Calculated properties

Within DFT (PBEsol), Ta9Ir (C2/m) (-2% uniaxial strain along [010]) is found to have an atomic volume of 17 Å3/atom.
SrSc2ZrO6 (P4/mmm) was studied in MACE-MPA-0 (machine-learned potential), where its atomic volume equals 13 Å3/atom.
Within TM, bcc Al (pressure: 5 GPa) is found to have an atomic volume of 15 Å3/atom. Experiment gives Al (Fm-3m) at ambient pressure a volume of 16.60 Å³/atom (diffraction).
Within DFT (r2SCAN), K2BaIrO5 (Immm) (pressure: 8 GPa) is found to have an atomic volume of 15 Å3/atom.
Within hybrid DFT (HSE06), CdZn5Se4Te2 (P31m) is found to have an atomic volume of 26 Å3/atom.
CH7N7O4 (Pc) was studied in r²SCAN+D3(BJ), where its atomic volume equals 9 Å3/atom. As measured, it has a volume of 9.59 Å³/atom (293 K, diffraction).
Within MACE-MPA-0 (machine-learned potential), TiWRu3Co2Ni (I212121) (pressure: 4 GPa) is found to have an atomic volume of 13 Å3/atom.
Within MACE-MPA-0 (machine-learned potential), zinc-blende MnTe (ε_biax = +1.5% in the (111) plane) is found to have an atomic volume of 34 Å3/atom. Measurements on unstrained MnTe (P63/mmc) find a volume of 24.89 Å³/atom (diffraction).